DFT results

When Pb2TiSnO6 (Fm-3m, #225) is calculated with SevenNet-0 (machine-learned potential), the volume per atom is 13.3 Å^3/atom.
We ran MACE-MPA-0 (machine-learned potential) on hcp Pt (P63/mmc, #194) and found that its volume per atom is 15.9 Å^3/atom. Measurements on Pt (Fm-3m) find a volume of 15.09 Å³/atom (diffraction).
When CsNa2BiSe4 (I-42m, #121) is calculated with DFT (LDA), the volume per atom is 31.7 Å^3/atom.
We ran DFT-PBEsol on InAl6P6Sb (R3m) and found that its volume per atom is 22.2 Å^3/atom.
When Nb3W6Mo2 (C2/m, #12) is calculated with DFT-HSE06, the volume per atom is 16.2 Å^3/atom.
When ZnTiO3 (R-3, #148) is calculated with DFT-PBEsol, the volume per atom is 10.3 Å^3/atom.
We ran DFT-r2SCAN on PtCuGaAl (F-43m, #216) and found that its volume per atom is 13.8 Å^3/atom.
We ran DFT-HSE06 on RaSb2O6 (P-31m) and found that its volume per atom is 16.4 Å^3/atom.
When C18H12N4 (P-1, #2) is calculated with r²SCAN+D3(BJ) (remark: doubtful: the cell isn't fully relaxed), the volume per atom is 10.5 Å^3/atom. In the lab, it shows a volume of 11.19 Å³/atom (295 K, diffraction).
We ran MACE-MPA-0 (machine-learned potential) on AgCu3Au3 (I4mm, #107) and found that its volume per atom is 15.5 Å^3/atom.
We ran r²SCANh on Hg2Pb3SnS6 (P3m1) and found that its volume per atom is 24.1 Å^3/atom.
When rutile SnO2 (P42/mnm, #136) ((100)-plane biaxial strain: -2.25%) is calculated with DFT (LDA), the volume per atom is 12.0 Å^3/atom. When unstrained SnO2 (P42/mnm) is measured, the volume is 11.91 Å³/atom (diffraction).
We ran DFT (LDA) on COS (R3m, #160) and found that its volume per atom is 17.8 Å^3/atom.
We ran MACE-MPA-0 (machine-learned potential) on Ti2NbSiGe5 (C2) (at 2 GPa) and found that its volume per atom is 15.6 Å^3/atom.
We ran SOGGA on NbRh (Pmma, #51) and found that its volume per atom is 15.2 Å^3/atom. Experiment gives NbRh (P4/mmm) a volume of 15.38 Å³/atom (diffraction).
When Rb4AuI2Cl (Imma, #74) is calculated with DFT-PBEsol, the volume per atom is 43.3 Å^3/atom.
When C8H4N2Se2 (P21/c, #14) is calculated with HSE06+D3, the volume per atom is 12.9 Å^3/atom.
When Mn2HfTeO8 (Cmmm) is calculated with MACE-MPA-0 (machine-learned potential) (remark: doubtful: it relaxed to a cell whose proportions differ from the given one's by over 8%), the volume per atom is 12.0 Å^3/atom.
When PtSn4 (Ccce) is calculated with LAK, the volume per atom is 25.6 Å^3/atom. Measurements on it find a volume of 23.39 Å³/atom (diffraction).
When K2TaBr6 (Fm-3m, #225) (uniaxially strained by +2.4% along [110]) is calculated with DFT-r2SCAN, the volume per atom is 32.3 Å^3/atom.
We ran rVV10 on Cd3LaZr2 (P4/mmm, #123) and found that its volume per atom is 24.2 Å^3/atom.
We ran GAM on Zr3Sc3Rh4In6 (Amm2) and found that its volume per atom is 20.5 Å^3/atom.
When Ag2Zn3In3 (R32, #155) is calculated with DFT-HSE06, the volume per atom is 19.5 Å^3/atom.
When TiCoCu (I4mm, #107) (P = 5 GPa) is calculated with DFT-r2SCAN, the volume per atom is 12.4 Å^3/atom.
When Sc2Cu (I4/mmm, #139) is calculated with AM05, the volume per atom is 19.3 Å^3/atom.
When LiSc2BiO6 (R3, #146) is calculated with DFT-HSE06, the volume per atom is 11.9 Å^3/atom.
We ran DFT-PBEsol on HfScZn4 (P63mc, #186) and found that its volume per atom is 15.9 Å^3/atom.
When ScInAlN3 (P3m1, #156) (uniaxially strained by +2.4% along [0001]) is calculated with DFT-r2SCAN, the volume per atom is 13.6 Å^3/atom.
When Na3BrI2 (Imm2, #44) is calculated with DFT-r2SCAN, the volume per atom is 40.9 Å^3/atom.
We ran PET-OMat-S (machine-learned potential) on Na2SnI4 (Cmmm, #65) and found that its volume per atom is 40.1 Å^3/atom.
When TiSb3P (Pm) (+2% uniaxial strain along [010]) is calculated with DFT-PBEsol, the volume per atom is 23.6 Å^3/atom.
We ran rVV10 on CCl3F3Si (C2/m, #12) and found that its volume per atom is 20.2 Å^3/atom. In experiments on it, the volume is 21.24 Å³/atom (diffraction).